Ag2 Be1 Ge1 O4 [No. 82] by PBEsol => enthalpy of formation -1.33 eV atom⁻¹
PbB2HfSe6 [R-3] by HSE06 => crystal density 5.754 g/cm^3, average nearest-neighbor distance 2.133 Å, a 6.472 Å, unit-cell edge length c 21.03 Å, average distance from the Se site to the atoms in its nearest-neighbour shell 1.947 Å
strontium bismuth hafnium oxide (SrBi2HfO6) [No. 146] by WC => computed smallest direct gap 3.169 eV
potassium lanthanum bismuth telluride (K2LaBiTe4) [No. 10] by mTASK => effective mass of electrons 0.38 m₀
AlGa2SbO7 [Cm] by r2SCAN => atomic volume 11.9 Å3/atom
InGaAlP3 [P63mc] by PET-MAD-S 1.6 (machine-learned potential) => enthalpy of formation -0.51 eV atom⁻¹
zinc antimonide (ZnSb2) [No. 71] by MVS => density of states within about 0.2 eV of the Fermi energy 0.492 states/eV per atom
B3 In1 N4 [No. 8], -0.5% biaxial strain in the (001) plane by evGW@r²SCAN => computed smallest direct gap 1.815 eV
VPd3 [Pm-3m], +0.8% biaxial strain in the (111) plane by HSE06 (remark: not the ground state; doubtful) => magnetic moment per atom 0.46 Bohr magnetons per atom
ordered YHf0.5Ti1.5Ir2 [No. 21], -1.6% uniaxial strain along [100] by r²SCAN+SOC => density of states within about 0.2 eV of the Fermi energy 0.915 states/eV per atom, E_strain 2.479 meV/atom, axial stress under uniaxial loading (tensile positive) -2.229 GPa
ordered In0.25Ga0.75P0.25Sb0.75 [No. 160] by PET-OMat-S (machine-learned potential) => polycrystalline shear modulus in the Voigt-Reuss-Hill approximation 26.80 GPa, Young's modulus E in the Hill approximation 67.51 GPa, elastic modulus C11 86.72 GPa, elastic modulus C12 30.13 GPa, elastic modulus C13 23.36 GPa, elastic modulus C33 93.49 GPa
TaP [I41md], -2.4% uniaxial strain along [110] by SG4 => computed bandgap energy 0.00 eV; vs experiment: unstrained TaP (I41md): band gap = 0 eV (metallic, no gap)